DFT results

formula	symmetry	case	theory	result	experiment
WNi3GeSi3	Pm	-	LDA	density of states within about 0.2 eV of the Fermi level 0.412 states/eV per atom	-
Ga2AlAs3	I-4m2, #119	(001) biaxial strain, ε = +2%	r2SCAN	volume 23.4 Å³ per atom	-
SmPd2Ga2	I4/mmm	-	PBE	energy of formation -0.74 eV per atom	-
Fe3Se4 (triiron tetraselenide)	C2/m, #12	magnetic ordering: ferromagnetic	PBEsol	energy of formation -0.31 eV per atom	Fe3Se4 (C2/m): formation enthalpy = -50.7 kcal/mol (298 K)
Na2SeO4 (sodium selenate)	Fddd, #70	+0.8% [001] uniaxial strain	PET-OMat-S (machine-learned potential)	volume 14.7 Å³ per atom	unstrained Na2SeO4 (Fddd): volume = 13.94 Å³/atom (diffraction)
NaScZr2O6	P4/mmm, #123	-	MACE-MPA-0 (machine-learned potential)	volume 13.8 Å³ per atom	-
Nb2PAs	P-6m2, #187	-	PBE	volume 16.8 Å³ per atom	-
Ba2AlSbO6	P4/mmm	-	PBE	volume 13.4 Å³ per atom	-
ScZrRu3Ni3	P-4m2, #115	-0.8% [110] uniaxial strain	PBEsol	lattice constant a 3.825 Å; lattice constant c 7.445 Å; density 9.382 g/cm³; mean distance to the nearest neighbour 2.650 Å; shortest distance from Zr to its first shell of neighbours 2.694 Å; longest distance from Zr to its first shell of neighbours 2.715 Å	-
AgAl5Se8	F-43m, #216	(001) biaxial strain, ε = -3%	HSE06@PBE	calculated band gap 1.78 eV	-
Co2NCl	P-4m2	-	PBEsol	density 5.707 g/cm³; mean distance to the nearest neighbour 1.917 Å; lattice constant a 2.945 Å; lattice constant c 5.613 Å; mean distance from the Co site to its 2 nearest neighbours 1.777 Å	-
Ba2ZrTiO6	Fm-3m, #225	at a pressure of 10 GPa	PBE	lattice constant a 8.106 Å; density 6.356 g/cm³; mean distance to the nearest neighbour 2.160 Å; shortest distance from Ti to its first shell of neighbours 1.968 Å; longest distance from Ti to its first shell of neighbours 1.968 Å; change in volume -5.501 %	-
GaAl4P5	Imm2, #44	-0.5% [010] uniaxial strain	r2SCAN	lattice constant a 3.872 Å; lattice constant b 19.26 Å; lattice constant c 5.485 Å; density 2.700 g/cm³; mean distance to the nearest neighbour 2.366 Å; shortest distance from Ga to its first shell of neighbours 2.365 Å	-
Nb2O3Se	P3m1, #156	(0001) biaxial strain, ε = -3%	PBE+D2	density of states within about 0.2 eV of the Fermi level 1.114 states/eV per atom	-
Y3Sc3FeSb2	Amm2	-	vdW-DF-C09	density of states within about 0.2 eV of the Fermi level 1.006 states/eV per atom	-
zinc-blende SiGe	-	(110) biaxial strain, ε = +1.2%	GW (G0W0 from PBE)	calculated smallest direct gap 1.820 eV	-